DFT results

PtGa (P63/mmc) was studied in DFT-r2SCAN, where its E_form equals -0.71 eV per atom. Experiment gives PtGa (P213) a formation enthalpy of -114.6 kJ/mol (298 K, direct synthesis calorimetry).
Within r2SCAN+rVV10, CsPd2AlGe (P4/nmm) is found to have a Wulff shape elongation of 1, a flatness of the minimum-surface-energy crystal shape of 1.64, a fractional area of the dominant set of symmetry-equivalent faces on the Wulff polyhedron of 31 %, an area-weighted mean surface energy from the Wulff construction of 0.67 J/m², a formation energy E_f of 5 nm NPs of -0.212 eV per atom and a Wulff shape sphericity Ψ of 0.91.
Within DFT-r2SCAN, the (110) facet of Pb2Lu2O7 (Fd-3m) (remark: may be polar) is found to have a surface energy of 1.15 J/m².
Mg4Ir7As6 (Im-3m) was studied in DFT-r2SCAN, where its E_form equals -0.50 eV per atom.
Within r2SCAN+D4, the (0001) facet of CdI2-type HfTe2 is found to have an electron work function of 4.87 eV.
CdZnBe2Te4 (P21) was studied in r2SCAN+rVV10, where its cell volume per atom equals 26.5 A^3/atom.
Within DFT-r2SCAN, Zn5Re2N8 (P-4) is found to have an E_form of -0.14 eV per atom.
NbFeSn (F-43m) was studied in DFT-r2SCAN, where its E_form equals -0.03 eV per atom.
The (10-14) facet of Al2Cr2V2O9 (P-3c1) was studied in DFT-r2SCAN, where its surface energy equals 1.74 J/m².
Pd5Cu2Ga (P4/mmm) was studied in DFT-r2SCAN, where its E_form equals -0.29 eV per atom.
Within DFT-r2SCAN, the (110) surface of Sr2ZnSnN2 (P4mm) (remark: on (110), N next to Sr, H to N and Sr) is found to have a ΔE‡_diss(NH3*, r²SCAN) of 0.27 eV and a transition-state (TS) energy for NH3 splitting at the r2SCAN level of -0.29 eV.
Sc2Te3 (R-3c) was studied in r2SCAN+rVV10, where its mass density equals 5.22 g cm⁻³, its ΔE vs. competing phases equals 37 meV per atom and its cohesion energy equals 4.59 eV per atom. Measurements on Sc2Te3 (phase not stated) find a density of 5.29 g/cm³ and a cohesive energy of 4.38 eV per atom (heats of formation).
Within DFT-r2SCAN, Ca2Ir2Al (Immm) is found to have an incompressibility of 99 GPa.
MoGeSi (Pnma) was studied in DFT-r2SCAN, where its mass density equals 7.67 g cm⁻³, its ΔE vs. competing phases equals 56 meV per atom, its cohesion energy equals 4.98 eV per atom and its Fermi-level density of states equals 0.07 per eV per atom.
A dilute Cu solute in Ta6Mo5Pt (Immm) was studied in DFT-r2SCAN, where its Cu solution energy E_sol equals 0.60 eV, its copper solution energy E_sol at saturation equals 0.60 eV, its relaxation volume of the Cu solute equals -2.2 Å3 and its heat of solution at saturation minus that from the element equals 0.00 eV.
Within HSE06+D3, Bi2S3 (Pnma) is found to have a net spin moment of 0.00 μ_B/atom.